| crystal | space group | functional | remark | Pugh's ratio B/G | P-wave velocity V_P [km s⁻¹] | sound velocity v_T (shear mode) [km s⁻¹] | v_m [km s⁻¹] | Debye temperature [K] | amorphous limit of the lattice thermal conductivity [W m-1 K-1] | observed |
|---|---|---|---|---|---|---|---|---|---|---|
| CaZr2Rh3 | No. 123 | DFT (r2SCAN) | metallic, and in good metals electrons carry most of the heat | 2.65 | 4.68 | 2.34 | 2.63 | 295 | 0.74 | - |
| IrGe | No. 194 | DFT (r2SCAN) | metallic, and in good metals electrons carry most of the heat | 2.64 | 4.78 | 2.40 | 2.69 | 317 | 0.83 | IrGe (orthorhombic MnP-type, Pnma): Debye temperature = 158 K (ceramic, calorimetric, low-temperature specific heat fit below 6 K) |
| ZrRuIrIn | No. 216 | DFT (r2SCAN) | metallic, and in good metals electrons carry most of the heat | 1.99 | 5.29 | 2.91 | 3.24 | 376 | 0.94 | - |
| Ba2Zn2As2O | C2/m | DFT (r2SCAN) | - | 1.70 | 4.11 | 2.36 | 2.62 | 275 | 0.61 | - |